Simulation summary

r2SCAN+rVV10 gives 1T-WTe2 (P-3m1) a volume of 26.0 Å³/atom.

DFT (r2SCAN) gives Ba2BiNpO6 (C2/m, #12) a volume of 17.0 Å³/atom.

DFT (r2SCAN) gives Na7Co4O12 (C2, #5) a volume of 10.1 Å³/atom.

DFT (PBE) gives CeCoSi (P4/nmm, #129) (non-spin-polarized) a volume of 18.0 Å³/atom.

DFT (r2SCAN) gives KPd2As2 (I4/mmm) a volume of 22.5 Å³/atom.

DFT (PBE) predicts that WIrB (Pnma, #62) has a volume of 12.2 Å³/atom.

r2SCAN+D4 predicts that GeSbTe (P3m1, #156) has a volume of 29.1 Å³/atom.

r2SCAN+rVV10 gives trirutile-type nickel antimonate a volume of 11.1 Å³/atom.

DFT (r2SCAN) gives CsTaTe2 (P2_1/m, #11) a volume of 31.9 Å³/atom.

DFT (r2SCAN) predicts that K8Cu3O8 (C2/m) has a volume of 15.9 Å³/atom.

r2SCAN+U gives Sr3Cr2W2O12 (Pn-3m, #224) a volume of 12.3 Å³/atom.

DFT (r2SCAN) predicts that α-silver metavanadate has a volume of 14.4 Å³/atom. As measured, it has a volume of 14.08 Å³/atom (diffraction).

DFT (r2SCAN) gives La2Fe2O3Te2 (I4/mmm, #139) a volume of 19.4 Å³/atom.

DFT (r2SCAN) predicts that LiBeSbO4 (Imma, #74) has a volume of 9.3 Å³/atom.

hybrid DFT (HSE06) gives Ca(BH4)2 (I-42d) a volume of 16.0 Å³/atom.

r2SCAN+D4 gives 1T-titanium ditelluride a volume of 27.7 Å³/atom. In experiments on it, the volume is 26.76 Å³/atom (diffraction).

HSE06+D3 predicts that InTaOBr4 (C2, #5) has a volume of 26.1 Å³/atom.

DFT-LDA predicts that ThRu2 (Fd-3m) has a volume of 17.7 Å³/atom. Measurements on it find a volume of 18.67 Å³/atom (diffraction).

DFT (r2SCAN) gives IrZnGa (Pmmm) a volume of 17.0 Å³/atom.

DFT (r2SCAN) gives LiV2O4 (Pmc21) a volume of 9.7 Å³/atom. When LiV2O4 (Fd-3m) is measured, the volume is 10.00 Å³/atom (295 K, diffraction).

DFT (PBE) gives La3EuSb2Te3 (P6_3/mcm, #193) a volume of 30.8 Å³/atom.

r2SCAN+rVV10 predicts that Cr2CCl2 (P6_3/mmc, #194) has a volume of 14.8 Å³/atom.

DFT (PBE) gives MnCl2 (P-3m1) a volume of 22.4 Å³/atom.

DFT (r2SCAN) predicts that Ti4Cu2Al3B10 (Cmmm, #65) (non-spin-polarized) has a volume of 9.4 Å³/atom.